Calculated properties

Crystal, Symmetry, Case, Functional, Remark, Highest phonon wavenumber at q = 0 (without LO–TO splitting) [cm^-1], expt.
ZnCuScMg, "F4̄3m, No. 216", -, SevenNet-l3i5 (machine-learned potential), without LO-TO splitting, 237, -
Mo3TiC4, Cmmm, -, MACE-MPA-0 (machine-learned potential), without LO-TO splitting, 619, -
KYIn2I5Cl, P1, -, r2SCAN meta-GGA, without LO-TO splitting, 247, -
BaAgSn, P-6m2, -, WC, without LO-TO splitting, 142, -
Heusler FeCo₂Si, -, "+2.25% (001) biaxial strain, out-of-plane dimension fixed", r2SCAN meta-GGA, without LO-TO splitting, 305, -
NiPdSi, "P4/nmm, No. 129", -, HSE06 hybrid DFT, without LO-TO splitting, 437, -
SnAg₂STe₂, "Cmc2₁, No. 36", -, PET-OMat-S (machine-learned potential), without LO-TO splitting, 263, -
BaCaZn2Cd2, P-3m1, -, r2SCAN meta-GGA, without LO-TO splitting, 179, -
Ga₃InP₃Sb, "P3m1, No. 156", under 2 GPa, PET-OMat-S (machine-learned potential), without LO-TO splitting, 363, -
C54 TiSi2, Fddd, "+2.4% uniaxial strain along [100], other dimensions held", HSEsol, without LO-TO splitting, 447, -
TeO₂, "C2, No. 5", under biaxial strain of -3% in the (100) plane, DFT (PBEsol), doubtful: it relaxed to a cell whose proportions differ from the given one's by over 8%; without LO-TO splitting, 734, "TeO2 (P41212): highest zone-centre phonon = 786 cm⁻¹ (at 85 K, by Raman scattering, on a single crystal)"
Mn2FeCo, Pmm2, at 4 GPa, DFT (PBEsol), without LO-TO splitting, 333, -
Pt₃Ir₅, "P4/mmm, No. 123", under 2.5 GPa, HSE06 hybrid DFT, without LO-TO splitting, 208, -
Cs2NaCdF6, Fm-3m, -, DFT (PBEsol), without LO-TO splitting, 393, -
FrLiHgS2, I-4m2, +2.25% shear strain between [110] and [001], DFT (PBEsol), without LO-TO splitting, 304, -
Hg₃MgS₃Se, "R3m, No. 160", -, PET-OMAD-S (machine-learned potential), without LO-TO splitting, 338, -
SiC, "P4₂/mnm, No. 136", -, HSE06 hybrid DFT, without LO-TO splitting, 940, "SiC (3-layer polytype, F-43m): highest zone-centre phonon = 795 cm⁻¹ (Raman)"
BiSc₂S₄, "C2/m, No. 12", -, r2SCAN meta-GGA, without LO-TO splitting, 327, -
Ti₂Ge₂O₇, "C2/m, No. 12", keeping the Ti₂Si₂O₇ lattice, MACE-MPA-0 (machine-learned potential), without LO-TO splitting, 981, -
Sn₃S₂Se₄, "P3m1, No. 156", "uniaxial [0001] strain of +1%, laterally clamped", r²SCAN+D3(BJ), without LO-TO splitting, 325, -
SnCr₂MnO₆, "R3, No. 146", -, r2SCAN meta-GGA, without LO-TO splitting, 648, -
Mo₄W₃Nb₂, "P3̄m1, No. 164", under biaxial strain of +0.5% in the (0001) plane, r2SCAN meta-GGA, without LO-TO splitting, 250, -
Zn₂RhY₃, "P4/mmm, No. 123", -, DFT (PBEsol), without LO-TO splitting, 187, -
ScGd₃C, "Pm3̄m, No. 221", keeping the Gd₃ScO lattice, DFT (PBEsol), without LO-TO splitting, 313, -
PbZrO₄, "I4̄m2, No. 119", -, DFT (PBEsol), without LO-TO splitting, 644, -
NiAsSe, Pmn21, -, HSE06 hybrid DFT, without LO-TO splitting, 272, -
Sn₄SiGe₅, "R3m, No. 160", -, r2SCAN meta-GGA, without LO-TO splitting, 365, -
CdSbP, "C2, No. 5", +0.5% uniaxial deformation along [100], MACE-MPA-0 (machine-learned potential), without LO-TO splitting, 352, -
AgPd₅S, "P4/mmm, No. 123", -, HSE06 hybrid DFT, without LO-TO splitting, 271, -
GaInSeTe, "P3m1, No. 156", -, DFT-LDA, without LO-TO splitting, 260, -
Hg₂Mg₂Se₃Te, "P3m1, No. 156", under biaxial strain of +1% in the (0001) plane, SevenNet-l3i5+D3(BJ) (machine-learned potential), without LO-TO splitting, 287, -
Hg₃CdS₃Se, "R3m, No. 160", -, DFT (PBEsol), without LO-TO splitting, 278, -